Simulation summary

Q: What does DFT-LDA give for CdHgI₄ in P4̄m2?
A: The electron band mass is 0.19 mₑ.

Task: estimate the r²SCAN result for MoSiAs in P4/nmm.
Answer: atomic volume 15.4 Å3/atom

Q: What does GGA-PBE give for LiMg in P4/mmm (lattice fixed to that of LiBi)?
A: The mean distance to the closest neighbouring atom is 3.199 angstrom and the mean distance between the magnesium site and the 12 closest atoms is 3.250 angstrom.

Q: What does WC give for KLaHf₂O₆ in P4/mmm (pressurized to 6 GPa)?
A: The theoretical electronic band gap is 3.53 eV.

In the lab, unstrained BaTiO3 (P4mm) shows a volume of 12.86 Å³/atom (diffraction).
Q: What does MACE-MPA-0 (machine-learned potential) give for tetragonal barium metatitanate in P4mm (uniaxial [100] strain of -1%)?
A: The atomic volume is 13.4 Å3/atom.

Q: What does PET-OMat-S (machine-learned potential) give for TlGaAl₂Sb₄ in P4̄m2?
A: The ΔH_f is -0.06 eV atom⁻¹.

Task: estimate the PBE+D3 result for SnSi₅C₆ in P3m1 (-0.8% biaxial strain parallel to (0001)).
Answer: electron band mass 0.45 mₑ

Task: estimate the LDA (VWN) result for ScNbSe₄ in P6̄m2.
Answer: theoretical electronic band gap 0.00 eV

Q: What does r²SCAN give for In6Ga2Te7S in Amm2?
A: The lattice parameter a is 6.921 angstrom, the unit cell dimension b is 12.02 angstrom, the c-axis lattice parameter is 12.04 angstrom, the mass density is 5.814 g/cc, the mean distance to the closest neighbouring atom is 2.836 angstrom and the smallest first-neighbour distance of sulfur is 2.497 angstrom.

Task: estimate the GGA-PBE result for In4GaP2Sb3 in R3m (+2.4% uniaxial strain along [0001]).
Answer: c-axis lattice parameter 55.76 angstrom, mass density 5.050 g/cc, mean distance to the closest neighbouring atom 2.670 angstrom, smallest first-neighbour distance of gallium 2.411 angstrom and first-shell Ga bond distance (max.) 2.411 angstrom

Measurements on TiO2 (C2/m) find a band gap of 3.0 eV (TiO2 (B), n-type).
Task: estimate the HSE03 result for titanium(IV) oxide(B) in C2/m.
Answer: theoretical electronic band gap 4.14 eV

Q: What does GGA-PBEsol give for Sn₃GeSi₈ in Cm (uniaxial [010] strain of -2%)?
A: The elastic strain energy is 3.625 meV atom⁻¹ and the axial stress under uniaxial loading (tensile positive) is -2.537 GPa.

Q: What does GGA-PBE give for Co₄MnC₂P in I4/mcm?
A: The maximum spin magnetic moment on a single atom is 2.060 μB.

Task: estimate the GGA-PBEsol result for In₆As₃SbP₂ in P31m (uniaxial [0001] strain of -2%).
Answer: atomic volume 27.8 Å3/atom

Q: What does DFT-LDA give for MgSO4 in Cmcm (-1.5% uniaxial strain along [010])?
A: The harmonic mean of the directional hole effective masses is 1.929 mₑ.

Q: What does AM05 give for Ni₄SiGe₃ in Pm (+2% strain along [001], no Poisson relaxation)?
A: The density of electronic states g(E) within roughly 0.2 eV on either side of the Fermi level is 0.318 states/eV per atom.

Task: estimate the SevenNet-0 (machine-learned potential) result for NaLaHfPbO₆ in F4̄3m.
Answer: lowest optical-branch frequency at the BZ center (negative for an imaginary mode) -245.0 1/cm

Task: estimate the RPBE result for BaSrHfZrO6 in P2/m (at 6 GPa).
Answer: atomic volume 14.4 Å3/atom

Task: estimate the MACE-MPA-0 (machine-learned potential) result for ZrTa in R3̄m.
Answer: lowest optical-branch frequency at the BZ center (negative for an imaginary mode) -37.81 1/cm

As measured, unstrained TiPt3 (Pm-3m) has a volume of 14.80 Å³/atom (diffraction).
Task: estimate the MACE-MPA-0 (machine-learned potential) result for Cu3Au-type TiPt₃ (-2.4% biaxial strain parallel to (001)).
Answer: atomic volume 15.0 Å3/atom

Q: What does MACE-MPA-0 (machine-learned potential) give for BiVO₄ (bismuth vanadium tetraoxide) in Cmmm (remark: doubtful: it relaxed to a cell whose proportions differ from the given one's by over 8%)?
A: The modulus of rigidity (Hill average) is 69.72 GPa, the Hill-averaged Young's modulus is 183.2 GPa, the Poisson's ratio from the Hill-averaged bulk and shear moduli is 0.314, the longitudinal sound speed in the polycrystalline material is 6.080 km/s, the S-wave velocity of the polycrystalline material is 3.169 km/s and the elastic Debye temperature θ_D is 450.0 K.

Task: estimate the GGA-PBE result for HfZr₂TiSi₄ in Pm.
Answer: ΔH_f -0.85 eV atom⁻¹

Task: estimate the HSE06@PBE result for MgZnTe₂ in P3m1 (+1.5% biaxial strain parallel to (112̄0)).
Answer: theoretical minimum direct band gap 2.016 eV

Q: What does r²SCAN give for AlBSb₂ in R3m?
A: The mass density is 4.901 g/cc, the mean distance to the closest neighbouring atom is 2.398 angstrom, the lattice parameter a is 4.032 angstrom, the c-axis lattice parameter is 20.30 angstrom and the mean distance between the aluminum site and the 4 closest atoms is 2.596 angstrom.

Q: What does r²SCAN give for ThBi₂ in P4/nmm (remark: without LO-TO splitting)?
A: The highest phonon wavenumber at q = 0 (without LO–TO splitting) is 110 1/cm.

Q: What does WC give for InGa₂AlO₆ in R3 (remark: doubtful)?
A: The harmonic mean of the directional hole effective masses is 1.496 mₑ.

Task: estimate the r²SCAN result for Hf2TiCN2 in P-3m1 (on the lattice of Hf2ZrCN2).
Answer: mean distance to the closest neighbouring atom 2.280 angstrom and mean distance between the titanium site and the 6 closest atoms 2.251 angstrom

Experimentally, Ru (P63/mmc) has a shear modulus of 172.6 GPa and a Young's modulus of 430 GPa.
Task: estimate the GGA-PBEsol result for Ru (elemental ruthenium) in Fm3̄m.
Answer: density of electronic states g(E) within roughly 0.2 eV on either side of the Fermi level 1.049 states/eV per atom, average v_F 6.948 10⁵ m/s, modulus of rigidity (Hill average) 208.1 GPa, Hill-averaged Young's modulus 518.2 GPa, single-crystal elastic constant C11 523.6 GPa and single-crystal elastic constant C12 246.8 GPa

Task: estimate the HSE06@PBE result for InBN₂ in Pmma.
Answer: theoretical minimum direct band gap 1.397 eV

Experimentally, BN (hexagonal (h-BN), P63/mmc) has a smallest direct gap of 6.4 eV (film, 300 K, photocurrent spectroscopy).
Task: estimate the revPBE result for w-boron nitride in P6₃mc (+0.8% biaxial strain parallel to (101̄0)).
Answer: theoretical minimum direct band gap 8.232 eV

Q: What does GGA-PBE give for HfMnC in I4̄m2 (lattice fixed to that of NbMnC)?
A: The density of electronic states g(E) within roughly 0.2 eV on either side of the Fermi level is 0.811 states/eV per atom.

Task: estimate the GGA-PBEsol result for Al₃As₂Sb in Cm (+3% biaxial (001) strain at constant perpendicular cell length) (remark: doubtful).
Answer: harmonic mean of the directional hole effective masses 0.197 mₑ